DFT results

| Crystal | Space group | measured | Method | Result |
|---|---|---|---|---|
| RbCaLaCl6 | P-31c | - | r2SCAN+rVV10 | average Bader volume of Rb 29.2 Å3; average Bader volume of Ca 13.1 Å3; average Bader volume of La 21.0 Å3; average Bader volume of Cl 38.0 Å3 |
| Sm3Os | Pnma, No. 62 | - | r²SCAN | interband ε2 at 0.5 eV 73; interband ε2 at 0.75 eV 55; interband ε2 at 1 eV 41; interband ε2 at 1.25 eV 27; interband ε2 at 1.5 eV 23; interband ε2 at 2 eV 22 |
| CsCoBr4 | I4122 | - | r2SCAN+U+rVV10 | electron effective mass 27.00 m0 |
| LiAc3V2O9 | C2 | - | r2SCAN+U | E above hull 0.0 meV/atom; volumetric mass density 8.45 g/cm³; spin-orbit-corrected formation energy per atom -3.226 eV atom⁻¹ |
| Ni5SiAs | P4/mmm, No. 123 | - | r²SCAN | average volume per atom 11.6 Å3/atom |
| vacancy-ordered double perovskite Cs2HfI6 | - | volume 43.46 Å³/atom (diffraction) | r2SCAN+rVV10 | average volume per atom 43.1 Å3/atom |
| Hf3N4 | C2/m | - | r²SCAN | C11 353 GPa; C12 77.3 GPa; C13 152 GPa; C22 476 GPa; C23 89.1 GPa; C33 414 GPa |
| Sr5SbP2 | I4/mcm, No. 140 | - | r2SCAN+rVV10 | electron count per formula unit in the interstitial region 0.36 |
| YbGeTe3 | P-31m, No. 162 | - | r2SCAN+rVV10 | NN Ge–Ge separation 2.42 Å; nearest-neighbour bond length d(Ge–Te) 2.60 Å; nearest-neighbour bond length d(Yb–Te) 3.09 Å |
| TlBaZnBr5 | C2/c | - | r2SCAN+rVV10 | calculated VBM–CBM gap 4.25 eV |
| Ti3V3Pt2 | Pmm2, No. 25 | - | r²SCAN | average Bader charge of Ti 1.09 e; average Bader charge of V 0.59 e; average Bader charge of Pt -2.52 e |
| Cu3TaTe2Se2 | Cmm2, No. 35 | - | r2SCAN+rVV10 | linear pressure coefficient of Eg -35.4 meV/GPa; calculated band-gap deformation potential dE_g/d ln V 1.41 eV; calculated aV (lowest direct gap) 1.82 eV; incompressibility K 39.7 GPa |